DFT results

Within optB88-vdW, CuZrSiAs (100) (No. 129) (d_slab = 5.5 Å) (remark: doubtful: the k-mesh, or the interpolation on it, may be too coarse) is found to have a DOS within ~0.2 eV of E_F of 0.615 states/eV per atom.
Within DFT-PBE, N substituting for O (next to 3 Si) in SnSi3O8 (C2/m) (4.17% N) is found to have a net spin magnetization integrated over the cell of 1 μ_B and a maximum local spin moment of 0.574 μ_B.
TiCs2PCl (11-20) (No. 187) (d_slab = 4.3 Å) was studied in DFT-r2SCAN, where its ionisation energy equals 2.95 eV.
Experimentally, ZnTe (P63mc) has an optical gap of 3.13 eV (nanostructure, 1.5 nm, (11-20) face, UV-Vis absorption). Within HSE06@PBE, hexagonal ZnTe (11-20) (No. 186) (d_slab = 10.7 Å) is found to have a calculated electronic band gap of 2.81 eV.
The (10-10) surface of NiPt (R-3m) (6.3 Å film) was studied in DFT-PBE, where its magnetic moment equals 0.55 Bohr magnetons per atom.
Experimentally, bulk C (diamond, Fd-3m) has a smallest direct gap of 7.3 eV (Γ25'v to Γ15c). Within LAK, a (111)-oriented surface of cubic diamond (C) (16.5 Å layer with hydrogen surface passivation) is found to have a calculated direct band gap of 3.036 eV.
Within DFT-r2SCAN, AgSrSF (100) (No. 129) (d_slab = 4.0 Å) is found to have an average nearest-neighbour interatomic distance of 2.458 angstrom, a height difference between the highest and lowest nuclei in the film of 2.846 angstrom and a min. internuclear distance of 2.382 angstrom.
A neutral Nb vacancy in Nb6BiSb (Pm-3) (32-atom cell) was studied in DFT-r2SCAN, where its average displacement of first-nearest-neighbor atoms away from the defect site equals 0.007 angstrom and its maximum host-atom displacement equals 0.098 angstrom.
A neutral N vacancy (next to 3 Ti and 3 Zr) in ZrTiN2 (R-3m) (32-atom cell, from the pure elements) was studied in PET-OMat-S (machine-learned potential), where its formation energy E_f equals 2.92 eV.
A film with its surfaces parallel to the (110) planes of In2CuAu3 (slab thickness of about 8 Å) was studied in DFT-PBEsol, where its cell parameter a equals 4.979 angstrom, its cell length b equals 8.572 angstrom, its average nearest-neighbour interatomic distance equals 2.764 angstrom and its geometric thickness (center to center of the outermost atoms) equals 5.350 angstrom.
Within PET-MAD-S 1.6+D3(BJ) (machine-learned potential), Ca2Rb4CsAs3 (No. 139) is found to have a formation energy from the elements of -0.74 eV atom⁻¹.
The (111) surface of L12 Cu3Au (Pm-3m) (6.4 Å film) was studied in DFT-r2SCAN, where its average nearest-neighbour interatomic distance equals 2.585 angstrom, its height difference between the highest and lowest nuclei in the film equals 4.404 angstrom and its min. internuclear distance equals 2.555 angstrom.
Within DFT-PBEsol, In4Ag3CuS8 (No. 6) is found to have an average distance d_avg from Ag to the 4 nearest atoms of 2.482 angstrom and an average distance d_avg from Cu to the 4 nearest atoms of 2.306 angstrom.
Within r2SCAN+D3(BJ), 2H-WSSe is found to have a cell parameter a of 3.231 angstrom, a unit cell dimension c of 12.72 angstrom, a mass density of 8.518 g/cc, an average nearest-neighbour interatomic distance of 2.448 angstrom and an average layer spacing d_avg of 6.359 angstrom.
Al4Li9 (110) (No. 2) (d_slab = 8.7 Å) was studied in DFT-PBE, where its DOS within ~0.2 eV of E_F equals 0.436 states/eV per atom.
Within rigid-ion Morse (force field), ordered Sn0.5Ge0.5O2 (No. 109) is found to have a volume of 10.7 Å³/atom.